Q: What does LAK give for Cd5STe4 in I-4m2?
A: The formation energy per atom is -0.66 eV atom⁻¹.

Task: estimate the AM05 result for tetragonal hafnium zirconium vanadium germanide (HfZr$_3$V$_4$Ge$_4$) in I4mm, No. 107 (remark: doubtful: it includes the strain energy of another functional's geometry).
Answer: formation energy per atom -0.72 eV atom⁻¹

Task: estimate the SOGGA result for Ca2IrAgC in P4/mmm.
Answer: formation energy per atom -0.18 eV atom⁻¹

Q: What does LAK give for CsCdAs in P4/nmm?
A: The formation energy per atom is -0.53 eV atom⁻¹.

Q: What does AM05 give for Zr6Cr3Ir2Au in Cmmm (remark: doubtful: it includes the strain energy of another functional's geometry)?
A: The formation energy per atom is -0.27 eV atom⁻¹.

Q: What does LAK give for rhombohedral TiSiC$_2$ in R3m, No. 160 (remark: doubtful: it includes the strain energy of another functional's geometry)?
A: The formation energy per atom is -0.17 eV atom⁻¹.

Task: estimate the MACE-MPA-0 (machine-learned potential) result for tetragonal intermetallic PtAuAg$_2$ in P4mm, No. 99.
Answer: formation energy per atom 0.00 eV atom⁻¹

Q: What does DFT-HSE06 give for L12 TiPd$_3$?
A: The formation energy per atom is -0.77 eV atom⁻¹.
As measured, TiPd3 (P63/mmc) has a formation enthalpy of -260 kJ/mol, or -0.6737 eV/atom (powder, direct synthesis calorimetry).

Task: estimate the rev-vdW-DF2 result for tetragonal yttrium niobium germanide (YNbGe) in P4/nmm, No. 129.
Answer: formation energy per atom -0.68 eV atom⁻¹

Task: estimate the DFT-PBEsol result for tetragonal zinc nickel phosphide (ZnNiP) in I4/mmm, No. 139.
Answer: formation energy per atom -0.37 eV atom⁻¹

Q: What does r2SCAN+D3(BJ) give for Au2Ga2Se3S in Cm?
A: The formation energy per atom is -0.41 eV atom⁻¹.

Q: What does r2SCAN+D4 give for tetragonal Al$_3$P$_2$Sb in P$\bar{4}$m2, No. 115?
A: The formation energy per atom is -0.51 eV atom⁻¹.

Q: What does DFT-r2SCAN give for SrAgLiGe2 in I-4m2?
A: The formation energy per atom is -0.47 eV atom⁻¹.

Task: estimate the rMS-RPBEl result for orthorhombic intermetallic AgPt$_3$ in Pmmm, No. 47 (remark: doubtful: it includes the strain energy of another functional's geometry).
Answer: formation energy per atom 0.06 eV atom⁻¹

Q: What does TPSS give for rhombohedral barium hexafluoroplumbate (BaPbF$_6$) in R$\bar{3}$, No. 148?
A: The formation energy per atom is -2.73 eV atom⁻¹.

Q: What does DFT-r2SCAN give for orthorhombic Ba$_2$Y$_2$AsP in Imma, No. 74?
A: The formation energy per atom is -1.03 eV atom⁻¹.

Q: What does DFT (LDA) give for triclinic Li$_4$Si$_2$SeS$_5$ in P1, No. 1 (remark: doubtful: it includes the strain energy of another functional's geometry)?
A: The formation energy per atom is -1.11 eV atom⁻¹.

Task: estimate the vdW-DF-cx result for trigonal titanium zirconium molybdenum nitride (TiZr$_2$MoN$_4$) in P3m1, No. 156 (remark: doubtful: it includes the strain energy of another functional's geometry).
Answer: formation energy per atom -1.51 eV atom⁻¹

Q: What does DFT-r2SCAN give for rhombohedral intermetallic Ca$_2$Pd$_3$Sn$_2$ in R3m, No. 160?
A: The formation energy per atom is -0.72 eV atom⁻¹.

Task: estimate the r2SCAN+D3(BJ)+SOC result for trigonal cesium zirconium chloride (Cs$_2$ZrCl$_6$) in P$\bar{3}$m1, No. 164.
Answer: formation energy per atom -2.39 eV atom⁻¹
Experimentally, Cs2ZrCl6 (Fm-3m) has a formation enthalpy of -1992 kJ/mol (298 K).

Q: What does MACE-MPA-0 (machine-learned potential) give for rhombohedral Ba$_3$Mg$_3$AsP$_2$H$_3$ in R3, No. 146?
A: The formation energy per atom is -0.82 eV atom⁻¹.

Q: What does DFT-r2SCAN give for orthorhombic intermetallic Ti$_3$Co$_2$IrAl$_6$ in Cmmm, No. 65?
A: The formation energy per atom is -0.56 eV atom⁻¹.

Q: What does r2SCAN+D3(BJ) give for ZnTiO3 in P-1?
A: The formation energy per atom is -2.52 eV atom⁻¹.
Experimentally, ZnTiO3 (R-3) has a formation enthalpy of -309.1 kcal/mol (298 K).

Q: What does DFT (LDA) give for tetragonal cadmium aluminum selenide (CdAl$_2$Se$_4$) in I$\bar{4}$2m, No. 121?
A: The formation energy per atom is -0.79 eV atom⁻¹.

Q: What does rVV10 give for monoclinic hafnium titanium telluride (HfTiTe$_6$) in Pm, No. 6?
A: The formation energy per atom is -0.50 eV atom⁻¹.

Q: What does r2SCAN+rVV10 give for orthorhombic barium manganese nitride (BaMnN$_3$) in Cmcm, No. 63?
A: The formation energy per atom is -0.70 eV atom⁻¹.

Q: What does DFT-PBEsol give for tetragonal rubidium cesium selenide (RbCsSe) in P4/nmm, No. 129?
A: The formation energy per atom is -1.00 eV atom⁻¹.

Task: estimate the rVV10 result for tetragonal vanadium niobium oxide (VNbO$_5$) in P4/nmm, No. 129.
Answer: formation energy per atom -2.57 eV atom⁻¹

Q: What does DFT-r2SCAN give for rhombohedral Al$_7$P$_3$As$_2$Sb$_2$ in R3m, No. 160?
A: The formation energy per atom is -0.52 eV atom⁻¹.

Task: estimate the LAK result for Ba2CrNbS4O2 in I4/mmm (remark: not the ground state; doubtful: it includes the strain energy of another functional's geometry).
Answer: formation energy per atom -2.06 eV atom⁻¹

Task: estimate the TPSS result for rhombohedral indium gallium antimonide (InGa$_3$Sb$_4$) in R3m, No. 160 (remark: doubtful: it includes the strain energy of another functional's geometry).
Answer: formation energy per atom -0.10 eV atom⁻¹

Task: estimate the PET-MAD-S 1.6 (machine-learned potential) result for rhombohedral CsClF$_2$ in R$\bar{3}$m, No. 166.
Answer: formation energy per atom -1.81 eV atom⁻¹